Simulation summary

According to TASK, a neutral cadmium vacancy in cubic perovskite CsCdCl3 (cell size N_atoms = 40) (remark: doubtful: the moment doesn't fit the electron count, so bands are partly filled on this k-mesh) has a computed widest gap in the density of states around E_F of 4.000 eV and a computed HOMO-LUMO energy gap ΔE_HL of 0.000 eV. Experiment gives undoped CsCdCl3 (P63/mmc) an optical gap of 4.75 eV (optical absorption).
At the PBEsol level, a neutral bismuth-on-iodine antisite in a sheet of ordered BiOBr0.5I0.5 (cell size N_atoms = 24) (remark: doubtful: the moment doesn't fit the electron count, so bands are partly filled on this k-mesh) shows a computed widest gap in the density of states around E_F of 0.559 eV and a computed HOMO-LUMO energy gap ΔE_HL of 0.000 eV.
According to DD-RSH-CAM, a nitrogen substitutional on sulfur in rhombohedral KGdS2 (R-3m) (doped with 12.5% nitrogen) (remark: doubtful: the run may have ended in a false, metastable or unconverged electronic or spin state) has a computed widest gap in the density of states around E_F of 2.536 eV, a computed HOMO-LUMO energy gap ΔE_HL of 0.000 eV and a total magnetic moment per cell of 27 Bohr magnetons. Experiment gives KGdS2 (R-3m) an optical gap of 3.76 eV (at room temperature, from photoluminescence excitation spectra, on an Eu-doped single crystal).
According to HSEsol, a neutral Ag-on-Se antisite in AgGaSe2 (P-4m2) (32-atom cell) has a computed widest gap in the density of states around E_F of 0.489 eV and a computed HOMO-LUMO energy gap ΔE_HL of 0.000 eV. When undoped AgGaSe2 (chalcopyrite, I-42d) is measured, the band gap is 1.8 eV (298 K, direct).
At the PBEsol level, a neutral gallium-on-phosphorus antisite (site 2 of 5) in orthorhombic Ga5AlP5Sb (Pmm2) (cell size N_atoms = 24) (remark: doubtful) shows a computed widest gap in the density of states around E_F of 0.457 eV.
According to HSE06, a neutral Ge vacancy in Ca2AlGeP (P21/m) (30-atom cell) (remark: doubtful) has a computed widest gap in the density of states around E_F of 0.451 eV.
According to HSE06, FeSi-type RuSi has a computed widest gap in the density of states around E_F of 0.764 eV and a computed HOMO-LUMO energy gap ΔE_HL of 0.764 eV. In experiments on it, the band gap is 0.26 eV (electrical transport).
According to DD-r2SCANH, a neutral S vacancy (next to 1 Ag, 2 In and 1 Mg) in Mg2AgInS4 (Cm) (32-atom cell) has a computed widest gap in the density of states around E_F of 1.675 eV and a computed HOMO-LUMO energy gap ΔE_HL of 1.675 eV.
At the vdW-DF2 level, a neutral magnesium vacancy in monoclinic CsLiMgS2 (C2/m) (cell size N_atoms = 30) shows a computed widest gap in the density of states around E_F of 2.893 eV and a computed HOMO-LUMO energy gap ΔE_HL of 0.000 eV.
At the r2SCAN+rVV10 level, a strontium substitutional on indium in cubic In2Ge2O7 (Fd-3m) (on 1 of 8 sublattice sites) shows a computed widest gap in the density of states around E_F of 2.139 eV and a computed HOMO-LUMO energy gap ΔE_HL of 0.000 eV. Measurements on undoped In2Ge2O7 (C2/m) find a band gap of 4.43 eV.
At the r2SCAN+D3(BJ) level, a gallium substitutional on zinc in chalcopyrite ZnSnAs2 (on 1 of 8 sublattice sites) shows a computed widest gap in the density of states around E_F of 0.273 eV and a computed HOMO-LUMO energy gap ΔE_HL of 0.000 eV. Experimentally, undoped ZnSnAs2 (I-42d) has a band gap of 0.73 eV.
According to HSE06, a bismuth substitutional on silver (site 2 of 2) in orthorhombic Ag3PSe4 (Pmn2_1) (on 1 of 12 sublattice sites) has a computed widest gap in the density of states around E_F of 1.435 eV and a computed HOMO-LUMO energy gap ΔE_HL of 1.435 eV.
At the HSE06 level, BaZnCO3F2 (P63/m) shows a computed widest gap in the density of states around E_F of 7.139 eV and a computed HOMO-LUMO energy gap ΔE_HL of 7.139 eV.
According to rVV10, trigonal VIn15Se16 (P3m1) has a computed widest gap in the density of states around E_F of 0.270 eV and a computed HOMO-LUMO energy gap ΔE_HL of 0.270 eV.
At the r2SCAN+D3(BJ)-ATM level, orthorhombic CdZn2STe2 (C222) shows a computed widest gap in the density of states around E_F of 0.316 eV and a computed HOMO-LUMO energy gap ΔE_HL of 0.316 eV.
According to PBEsol, a neutral oxygen vacancy (next to 1 Cd and 3 Mg) in monoclinic CdMg4ZnO6 (Cm) (cell size N_atoms = 36) has a computed widest gap in the density of states around E_F of 1.810 eV and a computed HOMO-LUMO energy gap ΔE_HL of 1.810 eV.
At the r2SCAN+D4 level, a silver substitutional on cadmium in triclinic CdHg5S6 (P1) (on 1 of 4 sublattice sites) shows a computed widest gap in the density of states around E_F of 1.146 eV and a computed HOMO-LUMO energy gap ΔE_HL of 0.150 eV.
According to PBEsol, a lead substitutional on titanium in karrooite (MgTi2O5) (Cmcm) (on 1 of 12 sublattice sites) has a computed widest gap in the density of states around E_F of 2.658 eV and a computed HOMO-LUMO energy gap ΔE_HL of 2.658 eV. In the lab, undoped MgTi2O5 (Cmcm) shows a band gap of 3.6 eV (298 K).
According to HSE06, Al7P6Sb (R3) has a computed widest gap in the density of states around E_F of 2.097 eV and a computed HOMO-LUMO energy gap ΔE_HL of 2.097 eV.
According to HISS, Cl substituting for O in Rb3IrO4 (I4/mmm) (25% Cl) (remark: doubtful) has a computed widest gap in the density of states around E_F of 3.290 eV.
At the rVV10 level, a neutral Li vacancy in Li2HOCl (P4mm) (40-atom cell) shows a computed widest gap in the density of states around E_F of 5.097 eV and a computed HOMO-LUMO energy gap ΔE_HL of 0.000 eV.
According to DSH, a bromine substitutional on oxygen (next to 1 Te) in γ-TeO2 (on 1 of 16 sublattice sites) has a computed widest gap in the density of states around E_F of 2.373 eV, a computed HOMO-LUMO energy gap ΔE_HL of 2.373 eV, a total magnetic moment per cell of 1 Bohr magnetons and a maximum local spin moment of 0.563 Bohr magnetons. Measurements on undoped TeO2 (amorphous) find an optical gap of 3.37 eV.
According to B1WC, orthorhombic CuBSe2 (Pna2_1) has a computed widest gap in the density of states around E_F of 2.639 eV and a computed HOMO-LUMO energy gap ΔE_HL of 2.639 eV.
According to HSE06, 6H-Ba4Ta2O9 (P6_3/m) has a computed widest gap in the density of states around E_F of 5.344 eV and a computed HOMO-LUMO energy gap ΔE_HL of 5.344 eV.
According to HSE06, a germanium substitutional on gallium in rhombohedral SrGa2B2O7 (R32) (doped with 25% germanium) (remark: doubtful: the moment doesn't fit the electron count, so bands are partly filled on this k-mesh) has a computed widest gap in the density of states around E_F of 3.326 eV, a computed HOMO-LUMO energy gap ΔE_HL of 0.000 eV, a total magnetic moment per cell of 0.777 Bohr magnetons and a maximum local spin moment of 0.233 Bohr magnetons.
At the HSE06+D3(BJ) level, a neutral boron-on-beryllium antisite (site 1 of 2) in rhombohedral Be2H4BNO3F2 (R3) (cell size N_atoms = 52) shows a computed widest gap in the density of states around E_F of 7.864 eV and a computed HOMO-LUMO energy gap ΔE_HL of 0.000 eV. When undoped Be2H4BNO3F2 (R32) is measured, the optical gap is 8.12 eV (UV absorption edge).
At the HSE06 level, an indium substitutional on thallium in rhombohedral BaTl2S2 (R-3m) (on 1 of 14 sublattice sites) shows a computed widest gap in the density of states around E_F of 2.119 eV and a computed HOMO-LUMO energy gap ΔE_HL of 2.119 eV.
At the HISS level, monoclinic RbEuS2O8 (C2/c) (remark: doubtful) shows a computed widest gap in the density of states around E_F of 4.475 eV.
According to HSE06, a platinum substitutional on ruthenium in rhombohedral Ba2LaRuO6 (R-3) (on 1 of 4 sublattice sites) (remark: not the ground state) has a computed widest gap in the density of states around E_F of 1.449 eV, a computed HOMO-LUMO energy gap ΔE_HL of 0.890 eV, a total magnetic moment per cell of 8 Bohr magnetons and a maximum local spin moment of 2.188 Bohr magnetons.
According to r2SCAN, a neutral cadmium vacancy (site 2 of 3) in orthorhombic ordered Mg0.25Cd0.75Se0.25Te0.75 (Pmm2) (cell size N_atoms = 32) has a computed widest gap in the density of states around E_F of 1.540 eV and a computed HOMO-LUMO energy gap ΔE_HL of 0.000 eV.
According to WC, orthorhombic MgB4 (Pnma) has a computed widest gap in the density of states around E_F of 0.350 eV and a computed HOMO-LUMO energy gap ΔE_HL of 0.350 eV.
According to HSE06, a platinum substitutional on copper in stannite-type Cu2CdGeTe4 (on 1 of 8 sublattice sites) has a computed widest gap in the density of states around E_F of 0.224 eV and a computed HOMO-LUMO energy gap ΔE_HL of 0.000 eV.